{"compound": "MgZnAl4O8", "space_group": "F-43m", "method": "MACE-MPA-0 (machine-learned potential)", "energy of formation [eV/atom]": -2.96}
{"compound": "Al1 Ga3 In2 N6(10-10) surface", "space_group": "P31m, no. 157", "system": "4.9 Å thick film", "method": "r²SCAN", "remark": "doubtful: it includes the strain energy of another functional's geometry", "surface energy [J/m2]": 1.79}
{"compound": "C1 N2 Ta3(010) surface", "space_group": "Amm2, no. 38", "system": "4.6 Å thick film", "method": "PET-OMAD-S (machine-learned potential)", "surface energy [J/m2]": 3.10}
{"compound": "As1 Co1 Cu1 Ga1(010) surface", "space_group": "Pmn21, no. 31", "system": "5.8 Å thick film", "method": "r²SCAN", "density of states within about 0.2 eV of the Fermi level [states/eV per atom]": 0.667}
{"compound": "magnesium stannide", "system": "(111)-cut slab, around 12 Å in thickness", "method": "PW91", "remark": "doubtful: the gap is so narrow that the bands may be crossed or inverted", "computed smallest direct gap [eV]": 0.887}
{"compound": "beta-gallium(II) sulfide", "system": "isolated sheet, thickness 1 layer", "method": "PBE+D3(BJ)", "remark": "doubtful", "hole mass (harmonic mean over directions) [m_e]": 3.529}
{"compound": "C7 Si5", "space_group": "P1, no. 1", "method": "r²SCAN", "mean distance from C to its 4 nearest neighbours [Å]": 1.818}
{"compound": "Ag4 Gd1 Li3", "space_group": "Im-3m, no. 229", "method": "PET-OMat-S (machine-learned potential)", "energy of formation [eV/atom]": -0.14}
{"compound": "molybdenum mononitride", "space_group": "P63/mmc, no. 194", "system": "N-site O, 25% O substitution", "method": "GGA-PBE", "lattice constant a [Å]": 2.844, "lattice constant c [Å]": 11.74, "mean distance from the doped site to its 6 nearest neighbours [Å]": 2.305, "change in volume per atom [%]": 1.733}
{"compound": "tetragonal zircon bismuth vanadate(110) surface", "system": "10.3 Å thick film", "method": "GGA-PBEsol", "surface energy [J/m2]": 0.53}
{"compound": "3R-molybdenum diselenide", "system": "isolated sheet, N = 3 layers", "method": "HSE06@PBE", "computed band gap [eV]": 1.38, "lab value": "MoSe2 (R3m): optical gap 1.54 eV (nanostructure, 1 layer, photoluminescence)"}
{"compound": "Al2 Co1 Ru1(110) surface", "space_group": "P4/mmm, no. 123", "system": "8.2 Å thick film", "method": "PW91", "density of states within about 0.2 eV of the Fermi level [states/eV per atom]": 0.906}
{"compound": "Mo1 Nb1 W2", "space_group": "C2/m, no. 12", "system": "neutral missing W atom, 32-atom simulation cell, with respect to the elemental phases", "method": "rSCAN", "remark": "doubtful: it includes the strain energy of another functional's geometry", "defect formation energy [eV]": 4.27}
{"compound": "Ir1 O8 Pt2 Rh1", "space_group": "Immm, no. 71", "method": "PW91", "density of states within about 0.4 eV of the Fermi level [states/eV per atom]": 0.566, "spin polarisation near the Fermi level [%]": -0.19, "largest spin moment on one atom [μB]": 0.111}
{"compound": "ordered Al0.75Ga0.25N", "space_group": "Pm-3m, no. 221", "method": "LDA", "mean electronic relative permittivity": 5.766, "long-wavelength refractive index (mean over directions)": 2.401, "birefringence (extraordinary less ordinary index)": 0.000}
{"compound": "In1 N4 Sc1 Y2(100) surface", "space_group": "I-4m2, no. 119", "system": "9.6 Å thick film", "method": "r²SCAN", "electron affinity [eV]": 2.12}
{"compound": "As1 Na1 Sr1(10-10) surface", "space_group": "P-62m, no. 189", "system": "13.5 Å thick film", "method": "GGA-PBEsol", "ionization energy [eV]": 2.79}
{"compound": "Gd2O2Se", "space_group": "I4/mmm", "system": "(101) surface, 7.3 Å film", "method": "GGA-PBEsol", "mean distance to the nearest neighbour [Å]": 2.319, "distance between the film's outermost nuclei [Å]": 6.142, "shortest distance between two atoms [Å]": 2.168}
{"compound": "Ge1 Hf1 Si3 Ti1(100) surface", "space_group": "C2, no. 5", "system": "6.5 Å thick film", "method": "LDA", "work function [eV]": 4.18}
{"compound": "Al2 Au1 Cu1(100) surface", "space_group": "P21/m, no. 11", "system": "12.4 Å thick film", "method": "LDA", "remark": "doubtful: it includes the strain energy of another functional's geometry", "surface energy [J/m2]": 1.41}
{"compound": "PtNi3Si4", "space_group": "R3", "system": "Al substituting for Si (next to 6 Ni, 1 Pt and 6 Si), 25% Al", "method": "GGA-PBE", "lattice constant a [Å]": 6.502, "lattice constant c [Å]": 8.174, "mean distance from the doped site to its 13 nearest neighbours [Å]": 2.665, "change in volume per atom [%]": 0.359}
{"compound": "In1 O3 Sc1(11-20) surface", "space_group": "R3c, no. 161", "system": "5.4 Å thick film", "method": "r²SCAN", "ionization energy [eV]": 6.17}
{"compound": "Al1 As4 In5 P2", "space_group": "Pm, no. 6", "system": "As-site Te (site 2 of 4), substituted fraction x = 1/8", "method": "r²SCAN", "computed widest gap near the Fermi level [eV]": 0.554, "computed gap between filled and empty levels [eV]": 0.000}
{"compound": "Hf2TiCo3Ge2Si", "space_group": "Pm", "method": "MACE-MPA-0 (machine-learned potential)", "shear modulus (Hill average) [GPa]": 79.61, "Young's modulus (Hill average) [GPa]": 207.2, "highest zone-centre vibration of the computed cell [cm⁻¹]": 377.0, "energy of mixing from Ti3Co3Ge2Si and Hf3Co3Ge2Si in the P3 structure [meV/atom]": 1.307}
{"compound": "tungsten mononitride(10-10) surface", "space_group": "P63mc, no. 186", "system": "5.0 Å thick film", "method": "GGA-PBE", "work function [eV]": 5.05, "lab value": "WN (phase not stated): work function 5 eV"}
{"compound": "Ag1 Li1", "system": "(001)-cut slab, around 9 angstroms thick, outermost silver swapped out for palladium", "method": "GGA-PBE", "mean distance to the nearest neighbour [Å]": 2.716, "height between the outermost atoms [Å]": 7.728, "distance from a replaced site to the nearest atom of the rest of the film [Å]": 2.659}
{"compound": "Br1 Cd1 I1", "space_group": "P3m1, no. 156", "method": "HSE06@PBE", "computed smallest direct gap [eV]": 3.039}
{"compound": "Al1 Sn3 Ti1 W1", "space_group": "Cc, no. 9", "method": "revTPSS", "remark": "doubtful: it includes the strain energy of another functional's geometry", "energy of mixing from TiWSn4 and TiWAl4 in the Fdd2 structure [meV/atom]": 15.85}
{"compound": "Na3I2Cl", "space_group": "C2/c", "method": "GGA-PBE", "remark": "doubtful: it includes the strain energy of another functional's geometry", "energy of mixing from NaCl and NaI in the Fm-3m structure [meV/atom]": 27.57}
{"compound": "CdCl2-type magnesium chloride", "system": "isolated sheet, N = 4 layers", "method": "HSE06@PBE", "computed smallest direct gap [eV]": 7.123, "lab value": "bulk MgCl2 (R-3m): band gap 9.2 eV"}
{"compound": "K8Se3S", "space_group": "Pm-3m", "method": "PET-OMat-S+D3(BJ) (machine-learned potential)", "shear modulus (Hill average) [GPa]": 6.96, "Young's modulus (Hill average) [GPa]": 18.32, "highest zone-centre vibration of the computed cell [cm⁻¹]": 162.3, "energy of mixing from K2Se and K2S in the Fm-3m structure [meV/atom]": 2.113, "Poisson's ratio (Hill average)": 0.317, "longitudinal speed of sound in a polycrystal [km/s]": 3.396}
{"compound": "Ge2 Sc2 Se5", "space_group": "P-3m1, no. 164", "method": "MACE-MPA-0 (machine-learned potential)", "remark": "doubtful: it includes the strain energy of another functional's geometry", "energy of formation [eV/atom]": -0.98}